## double perovskite Ca2AlTaO6, temperature: 300, grain: 20
Boltzmann equation in PBEsol results
average phonon thermal conductivity at 300 K from Boltzmann transport with the PBEsol functional: 6.12 W/m-K
lattice thermal conductivity along the least conductive direction at 300 K (BTE, PBEsol): 5.76 W/m-K
lattice thermal conductivity anisotropy κ_max/κ_min at 300 K (PBEsol, BTE): 1.13
mean relative phonon linewidth at 300 K (BTE, PBEsol): 1.9 %
fraction of lattice thermal conductivity due to wave-like tunneling at 300 K from the Boltzmann transport equation with PBEsol: 10 %
PBEsol mean LTC in 20 nm grains at 300 K from Boltzmann transport theory: 3.03 W/m-K

## tetragonal CuBe2BS4 in #121, temperature: 300
Boltzmann equation in PBEsol results
average phonon thermal conductivity at 300 K from Boltzmann transport with the PBEsol functional: 25.02 W/m-K
lattice thermal conductivity along the least conductive direction at 300 K (BTE, PBEsol): 24.53 W/m-K
lattice thermal conductivity anisotropy κ_max/κ_min at 300 K (PBEsol, BTE): 1.06
mean relative phonon linewidth at 300 K (BTE, PBEsol): 0.7 %
fraction of lattice thermal conductivity due to wave-like tunneling at 300 K from the Boltzmann transport equation with PBEsol: 1 %

## trigonal NaRhSeS in #156, temperature: 300
Boltzmann equation in PBEsol results
average phonon thermal conductivity at 300 K from Boltzmann transport with the PBEsol functional: 8.62 W/m-K

## trigonal NaIrSeS in #156, temperature: 300
Boltzmann equation in PBEsol results
average phonon thermal conductivity at 300 K from Boltzmann transport with the PBEsol functional: 10.75 W/m-K

## ZrOS in P213
Boltzmann equation in PBEsol results
average phonon thermal conductivity at 300 K from Boltzmann transport with the PBEsol functional: 8.58 W/m-K

## orthorhombic LaAlO3 in #74, temperature: 300
Boltzmann equation in PBEsol results
average phonon thermal conductivity at 300 K from Boltzmann transport with the PBEsol functional: 9.08 W/m-K
measured: LaAlO3 (R-3c): thermal conductivity 11.5 W/(m K) (295 K, dc heated bar)

## fersmite (CaNb2O6), temperature: 300
Boltzmann equation in PBEsol results
average phonon thermal conductivity at 300 K from Boltzmann transport with the PBEsol functional: 3.37 W/m-K
lattice thermal conductivity along the least conductive direction at 300 K (BTE, PBEsol): 2.55 W/m-K
lattice thermal conductivity anisotropy κ_max/κ_min at 300 K (PBEsol, BTE): 1.93
mean relative phonon linewidth at 300 K (BTE, PBEsol): 2.3 %
fraction of lattice thermal conductivity due to wave-like tunneling at 300 K from the Boltzmann transport equation with PBEsol: 17 %